Computed values

[DFT (r2SCAN)] cadmoselite (cadmium(II) selenide): atomic volume = 28.9 Å³/atom; vs experiment: volume 28.05 Å³/atom (diffraction)
[RPBE] dimagnesium silicate in Fd-3m, cubic (remark: doubtful): hole effective mass (harmonic mean over directions) = 3.889 mₑ